Simulation summary

We ran DFT-PBEsol on Sn2Sr2SeS3 (space group I4/mmm) and found that its volume is 26 Å³ per atom. We ran PET-OMat-S (machine-learned potential) on Ni4RhTa (space group F-43m) (-1% biaxial strain in the (111) plane) and found that its volume is 12 Å³ per atom. When Ga2ScAl3N4P2 (space group Cm) (-1% biaxial strain in the (001) plane) is calculated with DFT-PBEsol, the volume is 14 Å³ per atom. When CdMg3F8 (space group Cmmm) (-1.5% biaxial strain in the (100) plane) is calculated with DFT (LDA), the volume is 11 Å³ per atom. We ran DFT-PBEsol on AlGa4BAs6 (space group P3m1) and found that its volume is 21 Å³ per atom. When Ni3PdFe3Mn (space group Imm2) is calculated with MACE-MPA-0 (machine-learned potential), the volume is 12 Å³ per atom. When C8H8O2Te2 (space group P-1) is calculated with r2SCAN+D3(BJ), the volume is 12 Å³ per atom. We ran DFT-r2SCAN on PdNiGe2 (space group P21/m) (at 6 GPa) and found that its volume is 14 Å³ per atom. We ran DFT-HSE06 on Ta2YLaO8 (space group P2) and found that its volume is 13 Å³ per atom. When SnHf2S5Te (space group P3m1) (+4.5% biaxial strain in the (0001) plane) is calculated with r2SCAN+D3(BJ), the volume is 25 Å³ per atom. When Bi2Ti3ZrP2 (space group P3m1) is calculated with DFT (LDA), the volume is 19 Å³ per atom. We ran r2SCAN+D3(BJ) on CI2Se4 (space group Pna2_1) (at 2 GPa) and found that its volume is 27 Å³ per atom. When LuI3 (space group P6_3/m) is calculated with r2SCAN+D3(BJ), the volume is 43 Å³ per atom. When Sn2InAu3 (space group P6/mmm) is calculated with r2SCAN-L, the volume is 25 Å³ per atom. We ran DFT-PBEsol on Mn4GaC2As (space group P-6m2) (at 3 GPa) and found that its volume is 11 Å³ per atom. We ran rVV10 on C8H5NiS5 (space group P2_1) (at 1.5 GPa) and found that its volume is 13 Å³ per atom. In experiments on C8H5NiS5 (P21) at ambient pressure, the volume is 14.36 Å³/atom (293 K, diffraction). We ran DFT-r2SCAN on Pd5ZnBi (space group P4/mmm) (+3% biaxial strain in the (001) plane) and found that its volume is 17 Å³ per atom. We ran SevenNet-0 (machine-learned potential) on In3Co2Mn (space group P4/mmm) and found that its volume is 16 Å³ per atom. We ran DFT-PBEsol on NiY5Se4 (space group I4/m) (+1.6% biaxial strain in the (001) plane) and found that its volume is 23 Å³ per atom. When Ni2La3S6 (space group I4/mmm) (-1.2% biaxial strain in the (001) plane) is calculated with DFT-r2SCAN, the volume is 22 Å³ per atom. We ran LAK on Ru3Cr (space group Pm-3m) and found that its volume is 14 Å³ per atom. When TaGaO4 (space group P2_12_12) is calculated with SevenNet-l3i5 (machine-learned potential), the volume is 11 Å³ per atom. When Zn2MgO3 (space group P-3m1) (+1.6% biaxial strain in the (0001) plane) is calculated with MACE-MPA-0 (machine-learned potential), the volume is 10 Å³ per atom. We ran SevenNet-l3i5 (machine-learned potential) on D022 Pd3Ta (+2.4% uniaxial strain along [100]) and found that its volume is 16 Å³ per atom. As measured, unstrained Pd3Ta (I4/mmm) has a volume of 15.01 Å³/atom (diffraction). We ran DFT-r2SCAN on In2NiIr2Hf3Mg (space group Amm2) and found that its volume is 18 Å³ per atom. When KMgBiI6 (space group P312) (+1.5% biaxial strain in the (0001) plane) is calculated with DFT-HSE06, the volume is 46 Å³ per atom. We ran MACE-MPA-0 (machine-learned potential) on Sn4Au2Cu (space group C2/m) and found that its volume is 23 Å³ per atom. When Mo6Nb5Ta (space group Immm) (-3% biaxial strain in the (100) plane) is calculated with DFT-PBEsol, the volume is 16 Å³ per atom. When Pt5Pd3Cr2 (space group Pm) (no spin) is calculated with r2SCAN+rVV10, the volume is 14 Å³ per atom. We ran DFT-r2SCAN on SiSn (space group I-4) and found that its volume is 27 Å³ per atom. We ran SevenNet-0 (machine-learned potential) on Co3Ru7W2 (space group Pm) and found that its volume is 14 Å³ per atom. When Mn2Fe3 (space group I4/mmm) is calculated with MEAM (force field), the volume is 12 Å³ per atom.